crystal; symmetry; case; method; remark; volume [Å³ per atom]; lab value
Sc2BiAlO6; P-6m2, No. 187; -; PBEsol; -; 12.8; -
BiSbSe3; R3m, No. 160; -; LDA; -; 26.4; -
titanium disulfide; P6_3/mmc, No. 194; -0.5% strain applied along the [0001] axis; LDA; -; 17.6; unstrained TiS2 (C2/m): volume 39.12 Å³/atom (diffraction)
Y2ScGaN4; P4mm; -; LDA; -; 12.3; -
geikielite (magnesium titanate); R-3, No. 148; -; PBEsol; -; 10.2; volume 10.26 Å³/atom (diffraction)
Ga3NAs2; Imm2, No. 44; -; SevenNet-0 (machine-learned potential); -; 19.4; -
GeSi3; R3m, No. 160; -; PBEsol; -; 20.6; -
V5B2Si; I4/mcm; +2% uniaxial strain along [001]; PBEsol; -; 11.1; unstrained V5B2Si (I4/mcm): volume 11.38 Å³/atom (diffraction)
KNaLi2Se2; P4mm, No. 99; +1% isotropic strain within the (001) plane; PBE+D3(BJ); -; 21.6; -
Al7Mo; Pm-3, No. 200; -; PET-MAD-S 1.6 (machine-learned potential); -; 15.7; -
osmium trioxide; Pm-3m, No. 221; -; LDA; -; 12.7; -
ScInGa2N4; R3m, No. 160; -; MACE-MPA-0 (machine-learned potential); -; 11.0; -
KLiBi2O6; R32, No. 155; -; PBE; -; 14.7; -
SrAl2SnO6; R32, No. 155; -; PBEsol; -; 10.5; -
SiGe5N8; Pm; -; SevenNet-0 (machine-learned potential); -; 12.3; -
B1 indium nitride; -; -; LDA; -; 12.4; InN (P63mc): volume 15.39 Å³/atom (diffraction)
ZrTi2N3; Immm, No. 71; -1% strain applied along the [010] axis; PBE; -; 10.5; -
In2SbBi; R3m, No. 160; -; PBEsol; -; 36.3; -
GeSi7; R3m, No. 160; -; GFN1-xTB (tight binding); -; 22.2; -
YCd4AsO4; P4/mmm, No. 123; -; SevenNet-l3i5 (machine-learned potential); -; 17.3; -
Mg3Zn5O8; Cm, No. 8; -0.5% strain applied along the [100] axis; rigid-ion Morse (force field); -; 11.8; -
B8 iron(II) oxide; P6_3/mmc, No. 194; +1.5% strain applied along the [11-20] axis; PET-OMat-S (machine-learned potential); doubtful: it relaxed to a cell whose proportions differ from the given one's by over 8%; 10.8; unstrained FeO (R-3m): volume 10.05 Å³/atom (10 K, diffraction)
TiTaN2; P4/mmm, No. 123; -; PBEsol; -; 9.9; -
γ-Si3N4; Fd-3m; +1.6% biaxial strain in the (110) plane; PBEsol; -; 8.5; unstrained Si3N4 (P63/m): volume 10.39 Å³/atom (200 K, diffraction)
wurtzite AlN; P63mc; -; rSCAN; -; 10.4; volume 10.43 Å³/atom (diffraction)
Sn5Ge7; P3, No. 143; -; GFN1-xTB (tight binding); -; 27.4; -
NbNO; I4_1md, No. 109; -; PBE; -; 13.4; NbNO (P21/c): volume 10.65 Å³/atom (diffraction)
Hf3Zr2Se10; P-3m1; -0.5% biaxial strain in the (0001) plane; MACE-MPA-0+D3(BJ) (machine-learned potential); -; 23.9; -
lithium bismuthide; P6_3/mmc, No. 194; -2.4% strain applied along the [0001] axis; PET-OMat-S (machine-learned potential); -; 20.7; -
Sr2ZrNbO6; P4/mmm, No. 123; -; LDA; -; 13.4; -
BeMg3O4; P3m1, No. 156; -; PBEsol; -; 10.7; -
hcp silver; -; -3% isotropic strain within the (0001) plane; SCC-DFTB (tight binding); -; 18.8; unstrained Ag (P63/mmc): volume 17.81 Å³/atom (diffraction)